Within PBE, ordered Sn0.25Si0.25Ge0.5 (P-4m2) (-0.75% equibiaxial strain in (100)) is found to have a volume of 25 Å³/atom.
Within PBEsol, Ge3C5 (P-43m) is found to have a volume of 10 Å³/atom.
When WSe2 (P63/mmc) is measured, the volume is 20.26 Å³/atom (diffraction). Within LDA, 2H-WSe2 (P63/mmc) is found to have a volume of 19 Å³/atom.
ordered Hf0.5Ti0.5N (P4/mmm) was studied in PBEsol, where its volume equals 10 Å³/atom.
ordered InSe0.5S0.5 (P-6m2) was studied in PBE+D3(BJ), where its volume equals 28 Å³/atom.
As measured, GeO2 (P3221) has a volume of 13.53 Å³/atom (diffraction). α-quartz GeO2 was studied in rigid-ion Morse (force field), where its volume equals 17 Å³/atom.
As measured, AlLaO3 (Pm-3m) at ambient pressure has a volume of 11.11 Å³/atom (diffraction). Within PET-OMAD-S (machine-learned potential), cubic perovskite AlLaO3 (at 12 GPa) is found to have a volume of 10 Å³/atom.
CdLi2SiTe4 (I-4) was studied in PBE+D4, where its volume equals 30 Å³/atom.
When SnO2 (P42/mnm) is measured, the volume is 11.91 Å³/atom (diffraction). SnO2 (C2) was studied in rigid-ion Morse (force field), where its volume equals 32 Å³/atom.
LaYPt4Sn4 (P4mm) was studied in PET-MAD-S 1.6 (machine-learned potential), where its volume equals 22 Å³/atom.
TaNb2N3 (P-6m2) was studied in PET-OMat-S (machine-learned potential), where its volume equals 11 Å³/atom.
When NiGe (Pnma) is measured, the volume is 13.40 Å³/atom (diffraction). orthorhombic NiGe (Pnma) was studied in PET-OMat-S (machine-learned potential), where its volume equals 14 Å³/atom.
Within PET-OMat-S (machine-learned potential), ordered Na0.5Li0.5Mn2S4 (F-43m) (+1% equibiaxial strain in (110)) is found to have a volume of 19 Å³/atom.
In the lab, unstrained GaInO3 (P63/mmc) shows a volume of 11.42 Å³/atom (diffraction). Within MACE-MPA-0 (machine-learned potential), GaInO3 (R3c) ([0001] axis strained uniaxially by +1.5%) is found to have a volume of 12 Å³/atom.
ordered Sc0.5In0.5N (R-3m) (-0.8% equibiaxial strain in (0001)) was studied in PBEsol, where its volume equals 12 Å³/atom.
Ti3SnO8 (P3m1) was studied in rigid-ion Morse (force field), where its volume equals 25 Å³/atom.